DFT results

## Ta₂SiP (space group P4mm, no. 99)
PBEsol results
mean ρ_0 × λ over crystal directions: 13.25 10⁻¹⁶ Ω m²
ρλ perpendicular to the c-axis: 10.74 10⁻¹⁶ Ω m²
c-axis resistivity–mean free path product: 24.90 10⁻¹⁶ Ω m²
Voigt-Reuss-Hill Poisson ratio ν_VRH: 0.266
longitudinal acoustic velocity (polycrystalline average): 5.211 km s⁻¹
transverse acoustic velocity v_T in polycrystalline form: 2.941 km s⁻¹

## MgZn₂Se₃ (space group I4̄m2, no. 119), (001) in-plane biaxial strain of -3%, no out-of-plane cell relaxation
PBEsol results
theoretical E_gap: 1.77 eV

## magnesium cyanamide (space group P6₃/mmc, no. 194)
DD-r2SCANH results
theoretical minimum direct energy gap: 6.967 eV

## MoTiSe₄ (space group P6̄m2, no. 187)
LDA (VWN) results
theoretical E_gap: 0.00 eV

## TaV2C (space group P63/mmc)
OFR2 results
theoretical E_gap: 0.00 eV

## sodium hexafluorohafnate (space group P3̄1m, no. 162)
SCAN0 results
theoretical E_gap: 10.92 eV

## Hg₆SeTe₅ (space group Pmm2, no. 25)
PBEsol results
remark: metallic, and in good metals electrons carry most of the heat; the lattice part leaves out scattering by electrons, so may be too high
lowest zone-centre optic mode frequency (negative when imaginary): 17.48 cm^-1
average lattice thermal conductivity at 300 K: 1.229 W m-1 K-1
average lattice thermal conductivity of the isotopically pure crystal at 300 K: 1.231 W m-1 K-1

## CaGeI₄ (space group C2/m, no. 12)
HSE06 results
theoretical minimum direct energy gap: 3.153 eV

## Bi3O4I (space group P4/mmm)
r2SCAN+D4 results
lowest zone-centre optic mode frequency (negative when imaginary): 56.31 cm^-1
average electronic part of the relative permittivity: 6.642
directionally averaged long-wavelength refractive index: 2.577
signed birefringence (n_ε − n_ω): -0.182

## SrHg₃Ga (space group I4mm, no. 107)
r²SCAN results
ΔH_f: -0.37 eV atom⁻¹

## Sn₆SiC (space group P3m1, no. 156)
PBEsol results
lowest zone-centre optic mode frequency (negative when imaginary): 22.68 cm^-1

## ZrSSe (space group P3m1), +2% biaxial strain in the (0001) plane
LDA results
strain energy per atom: 7.475 meV atom⁻¹
mean in-plane stress (negative in compression): 2.855 GPa

## AcAgOSe (space group P4/nmm, no. 129), +0.5% (110) biaxial strain
HSE06 results
theoretical E_gap: 1.95 eV

## orthorhombic WSnO₄, (001) in-plane biaxial strain of +1.5%, no out-of-plane cell relaxation
HSE06 results
average distance from each atom to its closest neighbor: 1.883 Å
shortest Sn–neighbor distance in the first coordination shell: 2.193 Å
distance from Sn to its farthest first-shell neighbor: 2.399 Å

## PdAl (space group P213)
r²SCAN results
unit-cell parameter a: 4.864 Å
calculated density: 7.698 g cm⁻³
average distance from each atom to its closest neighbor: 2.555 Å
observed: a = 4.867 Å (FeSi type (B20), high-temperature phase); PdAl (rhombohedral, R-3): density = 7.75 g/cm³ (298 K, X-ray density, X-ray diffraction)

## PdSnF₆ (space group R3̄m, no. 166)
PET-MAD-S 1.6 (machine-learned potential) results
remark: without LO-TO splitting
highest optical phonon frequency at Γ: 547 cm^-1

## AgCr₄NiSe₈ (space group F4̄3m, no. 216)
PBEsol results
remark: doubtful
lowest zone-centre optic mode frequency (negative when imaginary): 70.51 cm^-1

## CaFeOS (space group Cmc2₁, no. 36), using the CaCoOS cell parameters
LDA results
net magnetization: 0.00 μB per atom

## InGa2Al3P6 (space group P-4m2), at 1.5 GPa
r²SCAN results
ΔV/V: -1.691 %

## KNa₂H₃ (space group Immm, no. 71)
MACE-MPA-0 (machine-learned potential) results
G_VRH: 10.67 GPa
isotropic Young's modulus in the Voigt–Reuss–Hill (VRH) scheme: 26.92 GPa
Voigt-Reuss-Hill Poisson ratio ν_VRH: 0.262
longitudinal acoustic velocity (polycrystalline average): 4.807 km s⁻¹
transverse acoustic velocity v_T in polycrystalline form: 2.730 km s⁻¹
Debye temperature derived from elastic moduli: 351.2 K

## monoclinic aluminum niobate, uniaxially strained by +3% along [010], zero transverse strain
PBEsol results
lowest zone-centre optic mode frequency (negative when imaginary): 103.0 cm^-1
average electronic part of the relative permittivity: 4.213
directionally averaged long-wavelength refractive index: 2.053

## ordered Hg₀.₅Zn₀.₅Se₀.₇₅Te₀.₂₅ (space group C2, no. 5)
PBEsol results
calculated density: 6.978 g cm⁻³
average distance from each atom to its closest neighbor: 2.520 Å
unit-cell parameter a: 13.24 Å
b-axis lattice constant: 5.998 Å
c-axis length: 6.005 Å
lattice angle β of the conventional cell: 116.5 degrees

## La₃Sb₂Te (space group P3̄m1, no. 164)
SevenNet-0 (machine-learned potential) results
bulk modulus K: 53 GPa

## ZnIn₂PbCl₆ (space group R3, no. 146)
PBEsol results
theoretical minimum direct energy gap: 2.529 eV

## ZrTa₂AlC₂ (space group P6₃/mmc, no. 194)
LDA results
remark: doubtful: it includes the strain energy of another functional's geometry
ΔH_f: -0.72 eV atom⁻¹

## ZrGa2-type TiAl₂, -1% (100) biaxial strain
HSE06 results
remark: without LO-TO splitting
highest optical phonon frequency at Γ: 367 cm^-1

## MgAs₂O₆ (space group P3̄1m, no. 162)
QSGW results
theoretical E_gap: 7.10 eV

## vanadium dioxide (space group Fm3̄m, no. 225), using the CrO₂ cell parameters
SCAN+rVV10 results
net magnetization: 0.33 μB per atom

## ordered In₀.₈Ga₀.₂P₀.₂As₀.₈ (space group Imm2, no. 44), -2.4% [010] uniaxial strain
PBEsol results
volume: 26.2 Å³/atom

## ordered In₀.₅Al₁.₅BAs₃ (space group P3m1, no. 156)
PBEsol results
bulk modulus K: 77 GPa

## KScS₂ (space group P3̄m1, no. 164)
PBEsol results
volume: 22.6 Å³/atom
observed: KScS2 (R-3m): volume = 22.76 Å³/atom (292 K, diffraction)

## Ca₃Zn (space group P6̄m2, no. 187)
PBEsol results
volume: 34.1 Å³/atom